First-principles data

Si₄AsN₃O₂ (space group P1, triclinic) / DFT (PBEsol) / energy of formation -1.33 eV/atom
MnPt₃O₈ (space group R-3m, rhombohedral), two-dimensional structure, 2-layer / r²SCAN+rVV10 (remark: not the ground state) / net moment 0.25 μB/atom
SrRhO₆At (space group P312, trigonal), neutral Hᵢ, 27-site supercell / HSE06 hybrid DFT / calculated gap between filled and empty levels 1.254 eV / net spin moment of the cell 1 μB / largest spin moment on one atom 0.356 μB
BaZnCO₃F₂ (space group P6₃/m, hexagonal), B_C, dopant: B, 16.7% / HSE06 hybrid DFT / lattice constant a 4.879 Å / lattice constant c 9.965 Å / mean distance from the doped site to its 3 nearest neighbours 1.347 Å / change in volume per atom 0.328 %
Mo₂V₂S₃Se₅ (space group P3m1, trigonal), Fe_V (next to 6 Se), 1-in-6 replacement / r²SCAN+D3(BJ) (remark: doubtful) / density of states within about 0.4 eV of the Fermi level 0.197 states/eV per atom / spin polarisation near the Fermi level -32.89 % / net spin moment of the cell 2.991 μB / largest spin moment on one atom 1.912 μB
RuIr₂NiAl₄ (space group P4mm, tetragonal), Pt_Ir (14-fold site), 1-in-8 replacement / HSE03 / density of states within about 0.4 eV of the Fermi level 0.193 states/eV per atom
Nb₃MoRu (space group Cmcm, orthorhombic) / DFT (PBEsol) (remark: without LO-TO splitting) / top optical phonon 258 cm-1
tetragonal Heusler FeRh₂Sn / r2SCAN meta-GGA / net moment 1.04 μB/atom; vs experiment: saturation moment per atom 0.925 μB
ScAl₂ (space group P6₃/mmc, hexagonal), (10-10)-oriented surface, slab thickness = 4.6 Å / HISS / work function 3.65 eV
6R-tantalum disulphide, Bi_S (site 4 of 4), 1-in-16 replacement / mTASK / density of states within about 0.4 eV of the Fermi level 0.426 states/eV per atom
FePt₂ (space group P6₃/mmc, hexagonal), (11-20)-oriented surface, slab thickness = 8.6 Å / DFT (PBEsol) / net moment 1.32 μB/atom
Sr₂Zn₂GeSn (space group P-6m2, hexagonal), (11-20)-oriented surface, slab thickness = 4.5 Å / HSE12 (remark: doubtful: this k-mesh is coarse for a metal) / electron affinity 2.57 eV
MgAg₂GeO₄ (space group I-4, tetragonal), (100)-oriented surface, slab thickness = 12.5 Å / HSE12s / ionization energy 7.19 eV
Y₂Cu₂Ga (space group C2/c, monoclinic), (010)-oriented surface, slab thickness = 5.4 Å / HSE06 hybrid DFT / work function 3.22 eV
Sc₃IrGa₃ (space group C2/m, monoclinic), Al_Ga (next to 1 Ga and 3 Ir), 1-in-18 replacement / HSE06 hybrid DFT (remark: doubtful: the cells may differ in a second way, such as a distortion that only some of them made, so their differences needn't come from the stated change) / density of states within about 0.4 eV of the Fermi level 0.383 states/eV per atom
Cu₂ZnGeTeSe₃ (space group Cm, monoclinic) / DFT (PBEsol) / density of states within about 0.4 eV of the Fermi level 0.147 states/eV per atom / energy of mixing from Cu2ZnGeTe4 and Cu2ZnGeSe4 in the I-42m structure 10.25 meV/atom
Pd₂SnTe₃Se₃ (space group Cm, monoclinic), neutral Hᵢ, 27-site supercell / DFT-LDA / density of states within about 0.4 eV of the Fermi level 0.444 states/eV per atom
YScInN₃ (space group P4/nmm, tetragonal) / PET-OMAD-S+D3(BJ) (machine-learned potential) / lowest optical phonon at the zone centre (negative if imaginary) 84.52 cm⁻¹
LuZnSn₂ (space group P4/nmm, tetragonal), (100)-oriented surface, slab thickness = 6.4 Å / r²SCAN+SOC / surface energy 0.98 J/m2
ZnBi2F8 (space group C2/m), O substituting for F (next to 1 Bi and 1 Zn), 1 in 32 / HSE06 hybrid DFT / calculated widest gap near the Fermi level 3.464 eV / calculated gap between filled and empty levels 3.464 eV / net spin moment of the cell 1 μB / largest spin moment on one atom 0.869 μB
MgLaZn₂In (space group I-4m2, tetragonal), (100)-oriented surface, slab thickness = 8.8 Å / HSE12+SOC (remark: doubtful) / density of states within about 0.2 eV of the Fermi level 0.402 states/eV per atom
V₂W₃C₂N₃ (space group P3m1, trigonal), Mo_W (site 3 of 3), 1-in-12 replacement / r2SCAN meta-GGA / density of states within about 0.4 eV of the Fermi level 0.231 states/eV per atom
GeSi₇ (space group P1, triclinic), Al_Si (site 6 of 14), 1-in-28 replacement / MACE-MPA-0 (machine-learned potential) / substitution energy 0.41 eV
Fe₂CoNi₃ (space group Cmmm, orthorhombic), neutral Co_Ni (next to 2 Co, 6 Fe and 4 Ni), 36-site supercell / HSE06 hybrid DFT / density of states within about 0.4 eV of the Fermi level 0.293 states/eV per atom / spin polarisation near the Fermi level -21.36 % / net spin moment of the cell 61.85 μB / largest spin moment on one atom 3.320 μB
Rh₄Pd, slab model of the (001) surface, t_film ≈ 14 Å, surface ∥ parent {110}_cubic, outermost Rh → Pt / HSE06 hybrid DFT / density of states within about 0.2 eV of the Fermi level 0.999 states/eV per atom
Pb₃Ga₃Ge₂SbO₁₄ (space group P321, trigonal), Cu_Pb, 1-in-6 replacement / r2SCAN meta-GGA (remark: doubtful: the result may have an error that comes from the set-up or the analysis) / mean distance from the doped site to its 8 nearest neighbours 2.521 Å
RhAl₂ (space group P-62m, hexagonal), Pd_Rh (site 1 of 2), dopant: Pd, 16.7% / HSE06 hybrid DFT / density of states within about 0.4 eV of the Fermi level 0.223 states/eV per atom
CsCl-type MgTb, (110)-oriented surface, slab thickness = 8.0 Å / r2SCAN meta-GGA / density of states within about 0.2 eV of the Fermi level 1.874 states/eV per atom / spin polarisation near the Fermi level -51.75 % / largest spin moment on one atom 6.231 μB
Bi₂P₂TeS (space group Pmn2₁, orthorhombic) / HSE06 hybrid DFT (remark: doubtful: it includes the strain energy of another functional's geometry) / energy of mixing from BiPTe and BiPS in the Pnma structure 18.92 meV/atom
Zr5RuCo4 (space group P4/mmm) / DFT (PBEsol) (remark: without LO-TO splitting) / top optical phonon 231 cm-1
PtAl₃ (space group Cmcm, orthorhombic), neutral V_Al (3-fold site), 32-site supercell / MS-B86bl / density of states within about 0.4 eV of the Fermi level 0.321 states/eV per atom
La₆SiGe₂Se₃ (space group P-1, triclinic), P_Ge, 1-in-6 replacement / DFT (PBEsol) / substitution energy -1.86 eV